| formula | space group | system | method | remark | result | experiment |
|---|---|---|---|---|---|---|
| hexagonal N (nitrogen) | P63/mmc | - | HSE06+D3 | - | conduction-band effective mass 1.60 m₀ | - |
| tetragonal NaMgSb | P4/nmm | uniaxial strain ∥ [110]: +2%, transverse dimensions constant | HSE06@PBE | - | calculated E_gap 1.60 eV | - |
| hexagonal Ho2V3Au | P63/mmc | - | DFT (PBE) | - | lattice constant a 5.256 Å; unit-cell parameter c 9.458 Å | - |
| cubic Ba3SiO | Pm-3m | - | DFT (PBEsol) | - | G_VRH 27.95 GPa; VRH-averaged elastic modulus E 68.95 GPa; C11 88.39 GPa; C12 20.44 GPa; C44 24.53 GPa; isotropic Poisson ratio (VRH) 0.233 | - |
| orthorhombic AgHg2InSe4 | Ama2 | - | DFT (PBEsol) | - | energy relative to the I-42m ordering 4.982 meV atom⁻¹ | - |
| Al7P4Sb3 | R3 | -3% biaxial strain in the (11-20) plane, other dimensions held | DFT (PBEsol) | - | conduction-band effective mass 0.30 m₀ | - |
| orthorhombic Mn3B4 | Immm | - | MACE-MPA-0 (machine-learned potential) | - | V/N 7.5 Å3/atom | volume 8.24 Å³/atom (diffraction) |
| triclinic C2ClNO | P-1 | - | r2SCAN+D3(BJ) | - | lattice constant a 3.914 Å; cell length b 6.662 Å; unit-cell parameter c 6.768 Å; crystal density 1.764 g/cc; avg. NN distance rNN 1.288 Å | - |
| VZr3S7Se | P3m1 | - | SevenNet-l3i5 (machine-learned potential) | doubtful: it includes the strain energy of another functional's geometry | formation energy from the elements -1.26 eV/atom | - |
| orthorhombic BeHgCuSe3 | Imm2 | lattice fixed to that of BeHgCuS3 | hybrid DFT (HSE06) | - | electronic density of states near the Fermi level (within about 0.2 eV) 0.178 states/eV per atom | - |
| WO3 | P-421m | -2.4% uniaxial strain along [001], other dimensions held | DFT (PBEsol) | doubtful | conduction-band effective mass 0.36 m₀ | unstrained WO3 (P21/c): electron mass 0.9 m_e (298 K, approximate value) |
| orthorhombic Ru3Co5 | Cmmm | - | DFT (PBEsol) | - | calculated E_gap 0.00 eV | - |
| rhombohedral Lu6TeO12 | R-3 | lattice fixed to that of Bi6TeO12 | DFT (PBEsol) | - | C13 47.68 GPa; C33 159.0 GPa; C44 64.50 GPa; isotropic Poisson ratio (VRH) 0.213; polycrystalline P-wave velocity 3.980 km s⁻¹; speed of sound (shear waves, polycrystal) 2.404 km s⁻¹ | - |
| monoclinic CGeSi3 | C2/m | - | MACE-MPA-0 (machine-learned potential) | - | G_VRH 40.41 GPa; VRH-averaged elastic modulus E 104.1 GPa; isotropic Poisson ratio (VRH) 0.288; Vickers hardness HV from an empirical formula 6.102 GPa; polycrystalline P-wave velocity 6.316 km s⁻¹; speed of sound (shear waves, polycrystal) 3.446 km s⁻¹ | - |
| ThSi2-type YSi2 | I41/amd | - | PET-OMat-S (machine-learned potential) | - | C44 21.28 GPa; isotropic Poisson ratio (VRH) 0.368; polycrystalline P-wave velocity 5.229 km s⁻¹; speed of sound (shear waves, polycrystal) 2.386 km s⁻¹; elastic-constant Debye temperature TD 298.6 K | - |
| SnNS3 | R-3 | -1.2% uniaxial strain along [11-20] | r2SCAN+rVV10 | - | V/N 20.0 Å3/atom | - |